{"formula": "Au4 Gd1 In1", "sg": "F4̄3m", "xc": "r2SCAN", "remark": "the magnetic order is undecided", "largest atomic magnetic moment [μ_B]": 7.09, "magnetic polarization J [T]": 0.00, "magnitude of the spin polarization at the Fermi level [%]": 0.0, "FM stabilisation energy against the most favourable competing order [meV per magnetic atom]": -3}
{"formula": "Ag1 O5 Se2", "sg": "C2/c", "xc": "PBE+D3", "remark": "the magnetic order is undecided", "largest atomic magnetic moment [μ_B]": 0.18, "magnetic polarization J [T]": 0.00, "magnitude of the spin polarization at the Fermi level [%]": 0.0, "FM stabilisation energy against the most favourable competing order [meV per magnetic atom]": -3}
{"formula": "Cl3 Co1 Rb1", "sg": "Pm3̄m", "xc": "HSE06", "largest atomic magnetic moment [μ_B]": 2.71, "magnetic polarization J [T]": 0.00, "FM stabilisation energy against the most favourable competing order [meV per magnetic atom]": -28, "observed": "Cl3 Co1 Rb1 (P63/mmc): ordered moment = 3.19 μB (for Co, give or take 0.14, the moment's component along c, at 1.5 K, by neutron diffraction, on a powder)"}
{"formula": "Cd2Mn3CrO8", "sg": "R-3", "xc": "r2SCAN", "remark": "the magnetic order is undecided", "largest atomic magnetic moment [μ_B]": 3.28, "magnetic polarization J [T]": 0.50, "FM stabilisation energy against the most favourable competing order [meV per magnetic atom]": 0.0}
{"formula": "Fe2 O3", "sg": "Cm", "xc": "r2SCAN+U", "largest atomic magnetic moment [μ_B]": 3.97, "observed": "Fe2 O3 (α, corundum, R-3c): ordered moment = 5 μB (for Fe, approximate, neutron diffraction)"}
{"formula": "Cr1 F4", "sg": "P4₂/mnm", "xc": "PBE", "largest atomic magnetic moment [μ_B]": 1.47, "magnetic polarization J [T]": 0.00, "FM stabilisation energy against the most favourable competing order [meV per magnetic atom]": -28}
{"formula": "Ag1 Cu1 F4", "sg": "P1̄", "xc": "r2SCAN", "largest atomic magnetic moment [μ_B]": 0.70, "magnetic polarization J [T]": 0.00}
{"formula": "Ca3YMn3O9", "sg": "P1", "xc": "r2SCAN+U", "largest atomic magnetic moment [μ_B]": 3.34, "magnetic polarization J [T]": 0.70, "FM stabilisation energy against the most favourable competing order [meV per magnetic atom]": 3}
{"formula": "Ge3 H1 O8 V1", "sg": "Pm", "xc": "r2SCAN", "largest atomic magnetic moment [μ_B]": 1.46, "magnetic polarization J [T]": 0.00, "FM stabilisation energy against the most favourable competing order [meV per magnetic atom]": -8}
{"formula": "Cr1 Cu1 F6 K1", "sg": "P1̄", "xc": "r2SCAN", "largest atomic magnetic moment [μ_B]": 2.36, "magnetic polarization J [T]": 0.18, "FM stabilisation energy against the most favourable competing order [meV per magnetic atom]": 4}
{"formula": "BaYCo2O5", "sg": "P4/mmm", "xc": "PBE", "largest atomic magnetic moment [μ_B]": 1.72, "magnetic polarization J [T]": 0.00, "magnitude of the spin polarization at the Fermi level [%]": 0.0, "FM stabilisation energy against the most favourable competing order [meV per magnetic atom]": -92}
{"formula": "Mg3 Ni1 S4", "sg": "Pm3̄m", "xc": "r2SCANh", "largest atomic magnetic moment [μ_B]": 1.51, "magnetic polarization J [T]": 0.00, "FM stabilisation energy against the most favourable competing order [meV per magnetic atom]": -213}
{"formula": "Br1 Eu2 P1", "sg": "R3̄m", "xc": "r2SCAN+rVV10", "largest atomic magnetic moment [μ_B]": 6.80, "magnetic polarization J [T]": 1.44, "magnitude of the spin polarization at the Fermi level [%]": 96, "FM stabilisation energy against the most favourable competing order [meV per magnetic atom]": 5}
{"formula": "Co4 F11", "sg": "P1", "xc": "r2SCAN", "largest atomic magnetic moment [μ_B]": 3.01, "magnetic polarization J [T]": 0.05, "magnitude of the spin polarization at the Fermi level [%]": 53, "FM stabilisation energy against the most favourable competing order [meV per magnetic atom]": -67}
{"formula": "F3 O1 Rh1", "sg": "P4₂/mnm", "xc": "r2SCAN+rVV10", "largest atomic magnetic moment [μ_B]": 0.40, "magnetic polarization J [T]": 0.00, "FM stabilisation energy against the most favourable competing order [meV per magnetic atom]": -27.8}
{"formula": "B2 Cr1 Ir5 Sc2", "sg": "P4/mbm", "xc": "PBE", "largest atomic magnetic moment [μ_B]": 2.42, "magnetic polarization J [T]": 0.00, "magnitude of the spin polarization at the Fermi level [%]": 0.0, "FM stabilisation energy against the most favourable competing order [meV per magnetic atom]": -7}
{"formula": "Na2MnRuO4", "sg": "C2/m", "xc": "r2SCAN+U", "remark": "the magnetic order is undecided", "largest atomic magnetic moment [μ_B]": 4.10, "magnetic polarization J [T]": 0.39, "FM stabilisation energy against the most favourable competing order [meV per magnetic atom]": -110}
{"formula": "B2 Fe1 W2", "sg": "P4/mbm", "xc": "r2SCAN", "largest atomic magnetic moment [μ_B]": 2.39, "magnetic polarization J [T]": 0.00, "magnitude of the spin polarization at the Fermi level [%]": 0.0, "FM stabilisation energy against the most favourable competing order [meV per magnetic atom]": -64}
{"formula": "Ba2 Cr1 O6 Ta1", "sg": "R3m", "xc": "r2SCAN", "largest atomic magnetic moment [μ_B]": 2.28, "magnetic polarization J [T]": 0.00, "FM stabilisation energy against the most favourable competing order [meV per magnetic atom]": -116}
{"formula": "Ag4 Gd1 In1", "sg": "P6₃mc", "xc": "r2SCAN", "largest atomic magnetic moment [μ_B]": 7.14, "magnetic polarization J [T]": 0.00, "magnitude of the spin polarization at the Fermi level [%]": 0.0, "FM stabilisation energy against the most favourable competing order [meV per magnetic atom]": -13}
{"formula": "Co1 La2 Ni1 O6", "sg": "R3̄", "xc": "HSE06", "largest atomic magnetic moment [μ_B]": 1.63, "magnetic polarization J [T]": 0.31, "FM stabilisation energy against the most favourable competing order [meV per magnetic atom]": 25}
{"formula": "Fe2 Li4 O9 Zr2", "sg": "P1̄", "xc": "r2SCAN+U", "largest atomic magnetic moment [μ_B]": 3.96, "magnetic polarization J [T]": 0.00, "FM stabilisation energy against the most favourable competing order [meV per magnetic atom]": -4}
{"formula": "Mn3 N2 O2 Ti1", "sg": "Pmn2₁", "xc": "r2SCAN+rVV10", "largest atomic magnetic moment [μ_B]": 3.77, "magnetic polarization J [T]": 0.00, "FM stabilisation energy against the most favourable competing order [meV per magnetic atom]": -230}
{"formula": "Al6 Ce1 Ni3", "sg": "P6/mmm", "xc": "r2SCAN", "largest atomic magnetic moment [μ_B]": 0.33, "magnetic polarization J [T]": 0.03, "magnitude of the spin polarization at the Fermi level [%]": 30, "FM stabilisation energy against the most favourable competing order [meV per magnetic atom]": 20}
{"formula": "trirutile Cr₂WO₆", "xc": "PBE", "largest atomic magnetic moment [μ_B]": 2.25, "magnetic polarization J [T]": 0.00, "FM stabilisation energy against the most favourable competing order [meV per magnetic atom]": -46, "observed": "ordered moment = 2.14 μB (for Cr, 4.2 K)"}
{"formula": "Br5 Mn1 W1", "sg": "C222₁", "xc": "r2SCAN+U+rVV10", "largest atomic magnetic moment [μ_B]": 4.50, "magnetic polarization J [T]": 0.45}
{"formula": "F6 Ir1 Mn1", "sg": "R3̄", "xc": "r2SCAN", "largest atomic magnetic moment [μ_B]": 3.85, "magnetic polarization J [T]": 0.47, "magnitude of the spin polarization at the Fermi level [%]": 100, "FM stabilisation energy against the most favourable competing order [meV per magnetic atom]": 29}
{"formula": "Eu1 Pb1 Se2", "sg": "P4/mmm", "xc": "r2SCAN", "largest atomic magnetic moment [μ_B]": 6.85, "magnetic polarization J [T]": 0.00, "magnitude of the spin polarization at the Fermi level [%]": 0.0, "FM stabilisation energy against the most favourable competing order [meV per magnetic atom]": -3}
{"formula": "Co1 O5 Sr3", "sg": "P6₃", "xc": "r2SCAN+U", "remark": "the magnetic order is undecided", "largest atomic magnetic moment [μ_B]": 2.97, "magnetic polarization J [T]": 0.42, "FM stabilisation energy against the most favourable competing order [meV per magnetic atom]": 1}
{"formula": "As1 Co1 Mn2 N1", "sg": "I4/mcm", "xc": "r2SCAN", "largest atomic magnetic moment [μ_B]": 3.29, "magnetic polarization J [T]": 0.00, "magnitude of the spin polarization at the Fermi level [%]": 0.0}
{"formula": "Pt2 Sn1 U2", "sg": "P4/mbm", "xc": "r2SCAN", "largest atomic magnetic moment [μ_B]": 2.18, "magnetic polarization J [T]": 0.00, "magnitude of the spin polarization at the Fermi level [%]": 0.0, "FM stabilisation energy against the most favourable competing order [meV per magnetic atom]": -23}
{"formula": "Gd1 Si1 Te3", "sg": "R3̄", "xc": "r2SCAN+rVV10", "largest atomic magnetic moment [μ_B]": 7.05, "magnetic polarization J [T]": 0.00, "FM stabilisation energy against the most favourable competing order [meV per magnetic atom]": -0.6}